Calculated properties

Compound & Space group & Functional & Volume per atom [Å³/atom] & measured \\
\hline
SrZrPI & R3m & r2SCAN & 27.6 & - \\
NbSeI & F-43m & PBEsol & 25.4 & volume 26.11 Å³/atom (diffraction) \\
AlGaS₂Te & Cm & PBEsol & 24.3 & - \\
K₂MgH₃F & Immm & HSE06 & 15.7 & - \\
SrRhSn & P4/nmm & r2SCAN & 25.8 & - \\
ZrWAg & P4/nmm & r2SCAN & 18.7 & - \\
HfZrMnSi₂ & C2/m & PET-OMat-S (machine-learned potential) & 16.1 & - \\
Sr₂AgO₂Br & R-3m & HSE06 & 23.3 & - \\
Li2GeS3 & Imm2 & PBEsol+D3(BJ) & 19.3 & - \\
Cs3NaS2 & P-4m2 & r2SCAN & 40.9 & - \\
CaZnO₂ & Pnma & MACE-MPA-0 (machine-learned potential) & 12.4 & - \\
Cu₄MoW₃O₁₄ & P1 & PET-MAD-S 1.6 (machine-learned potential) & 12.1 & - \\
C15 NbCo₂ & - & PBEsol & 12.2 & volume 12.95 Å³/atom (diffraction) \\
Mg₃Au₂Ag₂ & R-3m & PET-MAD-S 1.6 (machine-learned potential) & 17.7 & - \\
AuInSSe & Cm & PBEsol & 25.9 & - \\
Y3GaO & Cmcm & MACE-MPA-0 (machine-learned potential) & 21.2 & - \\
Mo₂P₃ & Amm2 & PBEsol & 15.2 & - \\
In₃Al₃GaP₂As₅ & Cm & MACE-MPA-0 (machine-learned potential) & 25.1 & - \\
LaCoAl & C2/m & PBEsol & 19.4 & - \\
CaPbMo2O8 & I-4 & r2SCAN & 14.0 & - \\
Ru₂CoNi₂Al₅ & P4mm & PBEsol & 12.3 & - \\
Zr₄TaN₄ & I4/m & PET-MAD-S 1.6 (machine-learned potential) & 13.0 & - \\
ZnAl₂O₄ & Cmcm & PBEsol & 8.7 & ZnAl2O4 (Fd-3m): volume 9.46 Å³/atom (diffraction) \\
Mg₂Pd₂Ga₃ & C2/m & MACE-MPA-0 (machine-learned potential) & 17.5 & - \\